crystal & space group & theory & volume [Å³ per atom] & observed \\
\hline
ZnIn2S4 & P2/m, No. 10 & r²SCAN+rVV10 & 22.9 & ZnIn2S4 (R3m): volume = 22.65 Å³/atom (diffraction) \\
K2Ce(PO4)2 & P21/c & r2SCAN & 13.7 & K2Ce(PO4)2 (I41/amd): volume = 15.86 Å³/atom (diffraction) \\